TlNbO3 [Ima2], pH: 7
functional: a Pourbaix diagram (r²SCAN, with tabulated energies of ions and oxides)
Pourbaix decomposition energy at pH 7 and 1.23 V: 0.12 eV atom⁻¹
atomic fraction lost to dissolution or gas evolution at pH 7 and 1.23 V (excluding O and H): 0.0 %
volume ratio of oxygen-containing solid products to the parent phase at pH 7 and 1.23 V: 1.0

Cs2AgCuF6 [Fm-3m]
functional: r²SCAN+rVV10
magnetic moment per atom: 0.00 Bohr magnetons per atom

La2TaSbO8 [I-4]
functional: hybrid DFT (HSE06)
calculated lowest direct bandgap: 5.32 eV
mass density: 6.91 g/cm^3
decomposition energy (negative if stable): 34 meV atom⁻¹

RbLi2YSb2 [P-3m1]
functional: r²SCAN+rVV10
mass density: 4.22 g/cm^3
decomposition energy (negative if stable): -1 meV atom⁻¹
energy of cohesion: 3.26 eV atom⁻¹